Computed values

At the DD-r2SCANH level, rhombohedral potassium hexafluoroosmate(V) (KOsF₆) in R-3, no. 148 shows a computed energy gap of 7.0 eV.

At the r²SCAN level, FeCo4Al5 in P4/mmm shows a total magnetic moment per atom of 0.0 μB/atom.

According to HSE, hexagonal AlIrLu in P-62m, no. 189 (same cell size and shape as UIrAl) has a N(E) within ~0.2 eV of EF of 0.568 states/eV per atom.

As measured, PbHfO3 (Pbam) at ambient pressure has a volume of 14.12 Å³/atom (diffraction). According to GGA-PBEsol, PbHfO3 in I4/m (at 5 GPa) has an atomic volume of 15 Å³/atom.

At the GGA-PBEsol level, orthorhombic MoBi₂O₆ in Aea2, no. 41 shows a formation energy of -1.7 eV/atom.

At the HSE level, orthorhombic Cu₃AsSeS₃ in Amm2, no. 38 (remark: doubtful) shows a computed energy gap of 0.5 eV.

According to r²SCAN, tetragonal OsRb₃S₄ in I4/mmm, no. 139 has a formation energy of -0.7 eV/atom.

According to rVV10, rhombohedral TiSHBr in R3m, no. 160 has a formation energy of -1.1 eV/atom.

According to PET-MAD-S 1.6 (machine-learned potential), trigonal ordered Cs₁.₅Rb₀.₅KSb in P3m1, no. 156 has a formation energy of -0.6 eV/atom.

According to HSE, orthorhombic Pt₄Ti₂HfSb₄ in Fmm2, no. 42 has a computed energy gap of 1.6 eV.

According to SOGGA, antiperovskite GaNi₃C has a formation energy of -0.1 eV/atom.

Experiment gives unstrained MnO (NaCl type, rhombohedrally distorted, R-3m) an ordered moment of 4.7 μB (for Mn). According to r²SCAN, rhombohedral manganese(II) oxide (MnO) in R-3m, no. 166 (-1.2% (0001) biaxial strain) has an ω_max(Γ) of the simulation cell of 490.7 cm⁻¹, a maximum local spin moment of 4.440 Bohr magnetons, a strain energy per atom of 2.445 meV/atom and an average in-plane stress (tensile positive) of -3.711 GPa.

At the GLLB-SC level, A-type Y2O3 in P-3m1 shows an electron effective mass of 0.88 m0.

According to HSE, orthorhombic NiBeMg₅S₈ in Immm, no. 71 has a formation energy of -1.1 eV/atom.

At the TASK level, beta-acetonitrile (MeCN) (at a pressure of 6 GPa) shows an electron effective mass of 0.93 m0.

At the r²SCAN level, orthorhombic CoW₅ in Cmmm, no. 65 shows a N(E) within ~0.2 eV of EF of 0.522 states/eV per atom, an electron spin polarization in an energy window around EF of 6.95 % and a maximum local spin moment of 1.778 Bohr magnetons.

At the PET-MAD-S 1.6 (machine-learned potential) level, orthorhombic ordered Ta₀.₅Nb₀.₅NiSi in Pmn2₁, no. 31 (at a pressure of 16 GPa) shows an atomic volume of 12 Å³/atom.

At the HSE level, orthorhombic Ti₂Hf₂N in Cmmm, no. 65 shows a computed energy gap of 0.0 eV.

According to GAM, cubic Sc₂GeTe₄ in Fd-3m, no. 227 has an elastic stiffness coefficient c44 of 8.45 GPa, an isotropic Poisson ratio (VRH) of 0.380, a polycrystalline longitudinal sound velocity of 3.135 km/s, a polycrystalline transverse sound velocity of 1.377 km/s and a θD from elastic constants of 142.6 K.

According to HSE06+D3(BJ), trigonal BiSnTe₃ in P-31m, no. 162 has a computed Eg^dir of 0.461 eV.

At the r²SCAN level, rhombohedral Pb₃Si₁₃ in R3m, no. 160 (-1.5% [0001] uniaxial strain) shows a lattice constant a of 4.034 Å, a unit cell dimension c of 78.47 Å, a theoretical density of 4.445 g cm⁻³, an average nearest-neighbor distance of 2.390 Å, a shortest Pb nearest-neighbour distance of 2.555 Å and a longest Pb bond length in the first coordination shell of 2.636 Å.

At the N12 level, orthorhombic Ni₅Pt₆Mn in Immm, no. 71 shows a N(E) within ~0.4 eV of EF of 1.475 states/eV per atom, an electron spin polarization in an energy window around EF of -18.73 % and a maximum local spin moment of 3.395 Bohr magnetons.

According to GGA-PBEsol, trigonal AlY₃Mg₂ in P-3m1, no. 164 has a minimum optical phonon frequency ω_min at the Γ point (imaginary modes negative) of 93.66 cm⁻¹.

At the MACE-MPA-0+D3(BJ) (machine-learned potential) level, rhombohedral ordered Cd₀.₂Hg₀.₆Mg₀.₂Te in R3m, no. 160 shows an incompressibility of 38 GPa.

At the MACE-MPA-0 (machine-learned potential) level, orthorhombic Mo₂CAs in Pmm2, no. 25 (remark: doubtful: it relaxed to a cell whose proportions differ from the given one's by over 8%) shows a minimum optical phonon frequency ω_min at the Γ point (imaginary modes negative) of 37.74 cm⁻¹.

At the r²SCAN level, orthorhombic UH₂O₄ in Cmce, no. 64 shows a hole effective mass (harmonic mean over directions) of 1.785 m0.

According to GGA-PBEsol, CuCo in Pmma has an incompressibility of 196 GPa.

According to r²SCAN, Mn5Sn6 in Immm (on the lattice of Mn5Ga6) has a total magnetic moment per atom of 1.0 μB/atom.

According to EV93, AgTeO3 in P21/m (remark: doubtful) has a hole effective mass (harmonic mean over directions) of 2.751 m0.

Experiment gives unstrained CdGeP2 (chalcopyrite, I-42d) a band gap of 1.8 eV (298 K). According to GGA-PBEsol, cadmium germanium phosphide chalcopyrite (+4.5% (001) biaxial strain, out-of-plane dimension fixed) has a computed energy gap of 0.2 eV.

According to DFT-LDA, cubic potassium hexachlorostannate in Fm-3m, no. 225 (+2% (001) biaxial strain, out-of-plane dimension fixed) has a strain energy per atom of 3.012 meV/atom and an average in-plane stress (tensile positive) of 0.893 GPa.

Experiment gives CO2 (Pa-3) at ambient pressure a volume of 14.82 Å³/atom (150 K, diffraction). According to MACE-MPA-0+D3(BJ) (machine-learned potential), orthorhombic carbon dioxide (CO₂) in Pbcn, no. 60 (at a pressure of 1 GPa) has an atomic volume of 15 Å³/atom.